RbSmGaH7 (space group P21/c)
functional: r2SCAN meta-GGA
volumetric mass density: 3.71 g/cm³
formation energy with respect to competing phases: 51 meV per atom

rhombohedral CrBaO4 (space group No. 166), spin-unpolarized
functional: r²SCAN+U
volume: 17.0 Å^3/atom
experiment: CrBaO4 (Pnma): volume 15.38 Å³/atom (diffraction)

KSmAg6Sc3NbO12 (space group P312)
functional: r2SCAN meta-GGA
volume: 15.0 Å^3/atom

orthorhombic Ac2NI3 (space group No. 60)
functional: vdW-DF-cx
volume: 34.2 Å^3/atom

CaGePN3 (space group Cmc21)
functional: r2SCAN meta-GGA
volumetric mass density: 3.68 g/cm³
crystal binding energy relative to isolated atoms: 4.78 eV/atom
N(E_F): 0.01 per eV per atom

rhombohedral BC3N (10-11) (space group No. 160)
functional: r2SCAN meta-GGA
remark: may be polar
surface energy per unit area: 4.53 J/m2

triclinic MnNiO3 (space group No. 2)
functional: r2SCAN meta-GGA
site magnetic moment (max.): 2.45 μB
saturation magnetic polarisation J_s: 0.24 T
energy change from FM to the most stable non-FM ordering: -95 meV per magnetic atom
experiment: MnNiO3 (R-3): ordered moment 2.2 μB (for Mn, neutron diffraction); MnNiO3 (ilmenite, R-3): saturation magnetisation 0.126 T (298 K)

orthorhombic PdY3H5 (space group No. 47)
functional: r2SCAN meta-GGA
bulk modulus B_0: 91 GPa

orthorhombic SnCa2S4 (space group No. 31)
functional: r²SCAN+rVV10
volume: 25.9 Å^3/atom

1T-NbS2
functional: optB86b-vdW
volume: 19.0 Å^3/atom

orthorhombic Y2Si5 (space group No. 63), spin-unpolarized
functional: r2SCAN meta-GGA
volume: 20.6 Å^3/atom

monoclinic Be2Cu2GeO5 (space group No. 11)
functional: r2SCAN meta-GGA
calculated electronic band gap: 0.52 eV

orthorhombic AlN2O6F (space group No. 31)
functional: r²SCAN+rVV10
total magnetic moment per atom: 0.00 Bohr magnetons per atom

triclinic CoBi2O5 (space group No. 1)
functional: r²SCAN+U+rVV10
formation energy: -1.26 eV/atom

tetragonal Fe5ZrGe (space group No. 129)
functional: r2SCAN meta-GGA
volumetric mass density: 7.58 g/cm³
formation energy with respect to competing phases: 30 meV per atom
crystal binding energy relative to isolated atoms: 4.93 eV/atom
N(E_F): 0.61 per eV per atom

GdScV2Ge2 (space group I4mm)
functional: r2SCAN meta-GGA
remark: the magnetic order is undecided
site magnetic moment (max.): 7.10 μB
saturation magnetic polarisation J_s: 0.73 T
Fermi-level spin polarization magnitude: 31 %
energy change from FM to the most stable non-FM ordering: -104 meV per magnetic atom

monoclinic WInO4 (space group No. 12)
functional: r2SCAN meta-GGA
total magnetic moment per atom: 0.00 Bohr magnetons per atom

rhombohedral Sn2SrSb2 (space group No. 166)
functional: r²SCAN+rVV10
formation energy: -0.51 eV/atom

AgNiFeSnO5 (space group Cmc21)
functional: r²SCAN+U
formation energy: -1.33 eV/atom

corundum-type Ti2O3
functional: r2SCAN meta-GGA
volumetric mass density: 4.63 g/cm³
formation energy with respect to competing phases: -21 meV per atom
crystal binding energy relative to isolated atoms: 6.74 eV/atom
N(E_F): 0.21 per eV per atom
experiment: density 4.6 g/cm³ (hexagonal, theoretical density), cohesive energy 6.641 eV per atom (heats of formation)

Ca2Ga(CN2)2N (space group R3m)
functional: r2SCAN meta-GGA
total magnetic moment per atom: 0.00 Bohr magnetons per atom

ZrTiAs2 (space group P63mc)
functional: r2SCAN meta-GGA
formation energy: -1.19 eV/atom

monoclinic Al4W2Si (space group No. 12)
functional: r2SCAN meta-GGA
bulk modulus B_0: 172 GPa

Ti5Co2Pd13 (space group C2/m), u: 7.9, double counting: fixed, bands: pbesol, kelvin: 600
functional: PBEsol+DMFT at 600 K with U = 7.9 eV and a fixed double counting, paramagnetic
paramagnetic DMFT band gap: 0.0 eV
m*/m_band (DMFT): 1.73
DMFT Sommerfeld coefficient per mole of formula units: 40.4 mJ/(mol K²)
largest dynamically screened local magnetic moment along a single axis in the paramagnetic phase (DMFT): 0.63 μB
largest instantaneous local magnetic moment along one axis from DMFT: 1.66 μB